First-principles data

rev-vdW-DF2 run on PtPdSi₂ (P2₁/m, #11), (010)-oriented surface, 5.3 Å film (remark: doubtful: it includes the strain energy of another functional's geometry) finished: surface energy = 1.72 J/m2
GGA-PBE run on Na₂Ga₂Se₃ (C2/m, #12), S_Se defect (site 1 of 2), 1 in 12 finished: substitution energy = -0.14 eV
GGA-PBEsol run on Th4As3P (Im-3m) finished: energy of formation = -1.17 eV/atom
PBEsol+D3 run on C (carbon), Si_C defect in a sheet, 1 in 32 (remark: doubtful) finished: electron affinity = 4.21 eV
DFT-LDA run on C49 TiSi2 (Cmcm), (100) surface, 7.0 Å film finished: density of states within about 0.2 eV of the Fermi level = 0.604 states/eV per atom
GGA-PBE run on shandite Co₃Sn₂S₂, Bi_Sn defect (6-fold site), 1 in 8 finished: substitution energy = 0.81 eV
r2SCAN+D3(BJ)-ATM run on ThSiO4 (I41/amd), (110) surface, 10.1 Å film finished: electron affinity = 2.52 eV
MACE-MPA-0 (machine-learned potential) run on AlBN₂ (R3m, #160), neutral V_N defect (next to 1 B), 28-atom cell, from the pure elements finished: defect formation energy = 4.34 eV
PBEsol+D3(BJ) run on Ga₂AsI (Cm, #8), nanosheet, 1 layer (remark: doubtful) finished: electron affinity = 4.34 eV
MACE-MPA-0 (machine-learned potential) run on CaCO (I4mm, #107) finished: volume = 14.5 Å³/atom
non-SCC DFTB+LJ (tight binding) run on rhombohedral boron nitride, nanosheet, 4 layers finished: hole mass (harmonic mean over directions) = 0.646 m_e
GGA-PBE run on ordered In₀.₅Ga₀.₅P₀.₅Sb₀.₅ (P3m1, #156), (112̄0)-oriented surface, 8.4 Å film finished: ionization energy = 4.96 eV
DFT-LDA run on Na₆ZnSn₂ (C2/m, #12) finished: density of states within about 0.2 eV of the Fermi level = 0.126 states/eV per atom
GGA-PBE run on ordered Ga₀.₅Al₀.₅P₀.₇₅As₀.₂₅ (R3m, #160), neutral V_Al defect (next to 3 As and 1 P), 32-atom cell finished: calculated widest gap near the Fermi level = 0.973 eV, calculated gap between filled and empty levels = 0.000 eV
r²SCAN run on Cs₂Pd₂PtSe₄ (Fmmm, #69) finished: mean electron mass = 1.13 m_e
GGA-PBEsol run on Ga₂NAs (P3m1, #156), neutral V_As defect, 36-atom cell finished: density of states within about 0.4 eV of the Fermi level = 0.139 states/eV per atom
r2SCAN+rVV10 run on ilmenite-type MnSnO3 (R-3) finished: calculated widest gap near the Fermi level = 0.912 eV, calculated gap between filled and empty levels = 0.912 eV
GGA-PBE run on hexagonal iron germanide (P6/mmm, #191), (101̄0)-oriented surface, 10.0 Å film finished: work function = 4.39 eV
GGA-PBE run on CuInAl (F4̄3m, #216), (110)-oriented surface, 10.8 Å film finished: mean distance to the nearest neighbour = 2.622 Å, distance between the film's outermost nuclei = 9.066 Å, shortest distance between two atoms = 2.570 Å
GGA-PBE run on B1 niobium monocarbide, (001)-oriented surface, 11.2 Å film finished: work function = 3.65 eV; vs expt.: NbC (Fm-3m): work function = 4.02 eV (298 K)
r²SCAN run on VCoSi (F-43m), (110) surface, 5.7 Å film finished: surface energy = 2.95 J/m2
GGA-PBEsol run on ordered Cd₀.₂₅Mg₀.₇₅Se₀.₂₅Te₀.₇₅ (Pmm2, #25) finished: lattice constant a = 4.485 Å, lattice constant b = 8.991 Å, lattice constant c = 6.309 Å
GGA-PBEsol run on CsAuO (I4/mmm, #139) finished: volume = 26.1 Å³/atom; vs expt.: volume = 26.54 Å³/atom (diffraction)
GGA-PBE run on Al3InN4 (Pmmm) (remark: doubtful: it includes the strain energy of another functional's geometry) finished: energy of formation = -0.66 eV/atom
GGA-PBE run on SbPO₅ (C2/c, #15) finished: volume = 12.9 Å³/atom; vs expt.: volume = 12.35 Å³/atom (diffraction)
r²SCAN run on ordered Si₀.₅Ge₁.₅N₂O (P1, #1) finished: mean electron mass = 0.37 m_e
GGA-PBEsol run on In₃Ga₂AlP₆ (P3m1, #156) finished: lattice constant a = 4.004 Å, lattice constant c = 19.66 Å
rVV10 run on WSeTe (P3̄m1, #164), nanosheet, 1 layer (remark: doubtful) finished: ionization energy = 5.39 eV
SevenNet-l3i5 (machine-learned potential) run on ScIn2GaO6 (P-6m2) finished: shear modulus (Hill average) = 61.61 GPa, Young's modulus (Hill average) = 162.8 GPa, elastic constant C11 = 232.0 GPa, elastic constant C12 = 132.4 GPa, elastic constant C13 = 99.29 GPa, elastic constant C33 = 243.2 GPa
r²SCAN run on PtAu (P4/mmm, #123) (remark: doubtful) finished: density of states within about 0.4 eV of the Fermi level = 0.738 states/eV per atom
r²SCAN run on Fe₃NiP₂ (Pmn2₁, #31) (remark: doubtful: it includes the strain energy of another functional's geometry) finished: energy of formation = -0.36 eV/atom
PBEsol+D3 run on LiCuIn2Se4 (I-4), neutral Se vacancy, 32-atom cell finished: calculated widest gap near the Fermi level = 0.629 eV, calculated gap between filled and empty levels = 0.629 eV; vs expt.: undoped LiCuIn2Se4 (alloy, I-42d): band gap = 1.5 eV